r2SCAN meta-GGA predicts that gamma-TeO2 (P212121) (remark: without LO-TO splitting) has a top optical phonon of 812 cm⁻¹. Experiment gives TeO2 (alpha-TeO2 tetragonal, P41212) a highest zone-centre phonon of 784 cm⁻¹ (single crystal, polarized Raman).
MN12-SX predicts that N2OScTa (Pmc2_1) (on the lattice of YTaN2O) has a computed smallest direct gap of 2.919 eV.